## GeSiO4 in Cmmm, orthorhombic, (100) in-plane biaxial strain of +0.5%
WC results
calculated band gap: 2.49 eV

## GaInNAs in R3m, at 3 GPa
rVV10 results
density of states within about 0.2 eV of the Fermi level: 0.245 states/eV per atom

## TiMo3Se3Te5 in P3m1, +3% biaxial strain in the (0001) plane
rev-vdW-DF2 results
remark: doubtful
energy relative to the unstrained cell: 18.67 meV/atom

## Cu2InAlO4 in P-3m1, trigonal
PBE results
formation energy: -1.48 eV per atom

## InGaN2 in P4/mmm, tetragonal
PET-OMat-S (machine-learned potential) results
elastic constant C44: 142.6 GPa

## SrHfBr2 in P-3m1, trigonal
PET-MAD-S 1.6 (machine-learned potential) results
shear modulus (Hill average): 28.76 GPa
Young's modulus (Hill average): 68.14 GPa
elastic constant C11: 97.19 GPa
elastic constant C12: 32.29 GPa
elastic constant C13: 7.97 GPa
elastic constant C33: 54.83 GPa

## Hf2TiSe6, sheet
PBEsol results
density of states within about 0.2 eV of the Fermi level: 0.206 states/eV per atom

## bcc tantalum
r2SCAN results
lattice constant a: 3.311 Å
density: 16.56 g/cm³
mean distance to the nearest neighbour: 2.867 Å
measured: a = 3.303 Å (body-centered cubic, 293 K), density 16.6 g/cm³ (cubic)

## LiF2H in R-3m, rhombohedral, (0001) in-plane biaxial strain of +2%
PBE+D3(BJ) results
volume: 8.8 Å³ per atom

## anatase-type zirconia, (110) in-plane biaxial strain of -3%
LDA results
mean electron effective mass: 0.56 electron masses

## TiAl (titanium aluminide) in Cmcm, orthorhombic
LDA results
remark: doubtful: it includes the strain energy of another functional's geometry
formation energy: -0.35 eV per atom
measured: TiAl (P4/mmm): formation enthalpy -72.81 kJ/mol

## VPtSSe3 in Pm, monoclinic
PBE results
remark: doubtful
density of states within about 0.2 eV of the Fermi level: 0.283 states/eV per atom
spin polarisation near the Fermi level: 55.88 %

## Cd5Se2Te3 in I-4m2, tetragonal
PBEsol results
volume: 31.7 Å³ per atom

## LiNbO3 (lithium niobate) in C2/m, monoclinic, +0.8% [100] uniaxial strain
MACE-MPA-0 (machine-learned potential) results
energy relative to the unstrained cell: 0.300 meV/atom
uniaxial stress, positive in tension: 1.002 GPa

## MoTiTe4 in P-6m2, hexagonal
r2SCAN results
density of states within about 0.2 eV of the Fermi level: 0.229 states/eV per atom

## B3 aluminum antimonide, (001) in-plane biaxial strain of -4.5%
PBE results
volume: 28.6 Å³ per atom
measured: unstrained AlSb (F-43m): volume 28.86 Å³/atom (diffraction)

## Ti4FeIr2Ni in R-3m, rhombohedral
MACE-MPA-0 (machine-learned potential) results
remark: without LO-TO splitting
highest zone-center phonon frequency: 260 cm⁻¹

## InGa2BP4 in P3m1, P3m1 order with 10% unlike pairs
GFN1-xTB (tight binding) results
volume: 20.6 Å³ per atom

## TaRuO4 in P21/c, monoclinic
LDA results
remark: doubtful: it includes the strain energy of another functional's geometry
formation energy: -2.39 eV per atom

## Mg4CdZnO6 in P-3m1, trigonal, -1% [11-20] uniaxial strain
PBEsol results
hole mass (harmonic mean over directions): 1.271 m_e
energy relative to the unstrained cell: 0.837 meV/atom
uniaxial stress, positive in tension: -2.488 GPa

## Cd3SeTe2 in Imm2, orthorhombic, (001) in-plane biaxial strain of +1.5%
PBE results
volume: 34.5 Å³ per atom

## MgHg3Se2Te2 in P3m1, trigonal
PET-OMat-S (machine-learned potential) results
elastic constant C44: 11.16 GPa

## ScGa4Al3N8 in Pm
LDA results
hole mass (harmonic mean over directions): 0.773 m_e

## 2H-SiC in P63mc, +1% uniaxial strain along [0001], other dimensions held
HSE06@PBE results
calculated band gap: 3.17 eV
measured: unstrained SiC (2H, P63mc): band gap 3.2 eV

## ZrNbNi2Ge2 in Pm, monoclinic
PBE results
net magnetic moment: 0.00 μB per atom

## GaAl3As4 in Cc, monoclinic
HSE06 results
remark: doubtful: it includes the strain energy of another functional's geometry
energy relative to the Cm order with 42% unlike pairs: -0.037 meV/atom

## WMoS4 in P-6m2, hexagonal
PBEsol+SOC results
calculated smallest direct gap: 1.341 eV
measured: WMoS4 (alloy, P63/mmc): smallest direct gap 1.92 eV (80 K, reflectance)

## GeSnO2 in P4mm, tetragonal
rev-vdW-DF2 results
formation energy: -1.33 eV per atom

## Ni2CuSn in Amm2, orthorhombic, under 1.5 GPa pressure
PBE results
longest distance from Cu to its first shell of neighbours: 2.861 Å
change in volume: -0.997 %

## orthorhombic TiNiSi in Pnma, +2% biaxial strain in the (001) plane, other dimensions held
PBE results
mean distance to the nearest neighbour: 2.433 Å
shortest distance from Ni to its first shell of neighbours: 2.334 Å
longest distance from Ni to its first shell of neighbours: 2.965 Å

## HfTiSiGe in Pm, monoclinic, (001) in-plane biaxial strain of -2%
PBEsol results
volume: 15.9 Å³ per atom

## Li2CdSiTe4 in I-4, tetragonal, under +4.5% shear between [100] and [001]
r2SCAN results
hole mass (harmonic mean over directions): 0.442 m_e
energy relative to the unstrained cell: 3.409 meV/atom
shear stress: 0.781 GPa